compound, space group, case, functional, remark, result, experiment
wurtzite AlN, P63mc, -, PET-OMAD-S (machine-learned potential), -, Tr(κL)/3 at 300 K 298.2 W m-1 K-1; in-plane (⊥ c) lattice thermal conductivity at 300 K 310.8 W m-1 K-1; c-axis lattice thermal conductivity at 300 K 273.1 W m-1 K-1; Tr(κL)/3 at 300 K with zero isotopic mass variance 298.6 W m-1 K-1, "thermal conductivity = 285 W/(m K) (hexagonal), thermal conductivity = 180 W/(m K) (wurtzite, ceramic), thermal conductivity = 250 W/(m K) (ceramic)"
1T-LiTiS2, P-3m1, -, DFT-r2SCAN, -, ρλ perpendicular to the c-axis 10.45 10⁻¹⁶ Ω m²; ρ0 × λ (∥ c) 80.74 10⁻¹⁶ Ω m², -
CuAgI₂, "P4̄m2, No. 115", -, vdW-DF, -, Hill-averaged shear modulus GH 5.71 GPa; VRH Young's modulus 15.97 GPa; Poisson's ratio νH in the Hill approximation 0.399; longitudinal wave velocity of the polycrystalline aggregate 2.611 km s⁻¹; shear sound speed (polycrystalline) 1.069 km s⁻¹; ΘD (elastic) 109.8 K, -
CaBa3, Pm-3m, -, DFT (LDA), doubtful, average vF 2.428 10⁵ m/s, -
K₄ZnAs₂, "R3̄m, No. 166", "+2% biaxial strain in the (0001) plane, other dimensions held", DFT-PBEsol, -, total energy per atom referenced to zero strain 3.109 meV per atom; mean in-plane stress (negative in compression) 0.718 GPa, -
BAlN₂, "Pmc2₁, No. 26", -, r²SCAN+D3(BJ), -, calculated Eg 4.67 eV, -
fluorite-type LaH2, Fm-3m, +1% biaxial strain in the (001) plane, PET-MAD-S 1.6 (machine-learned potential), -, total energy per atom referenced to zero strain 0.805 meV per atom; mean in-plane stress (negative in compression) 0.891 GPa, -
ZrTaSi2, R-3m, -, DFT-PBEsol, without LO-TO splitting, highest optical phonon frequency at Γ 372 cm^-1, -
HfSiC2, P3m1, +2% uniaxial strain along [1-100], DFT-PBE, -, CBM effective mass 0.35 mₑ, -
TaMo2, P-3m1, -, PET-OMat-S (machine-learned potential), -, lowest Γ-point phonon frequency excluding acoustic modes (imaginary reported as negative) 159.0 cm^-1, -
TiTaNb₂C₄, "P4/mmm, No. 123", -, MACE-MPA-0 (machine-learned potential), -, E_form -0.68 eV per atom, -
alpha-Sn, Fd-3m, at 1.5 GPa, DFT-PBEsol, -, V/N 33.8 Å^3/atom, Sn (Fd-3m) at ambient pressure: volume = 34.19 Å³/atom (diffraction)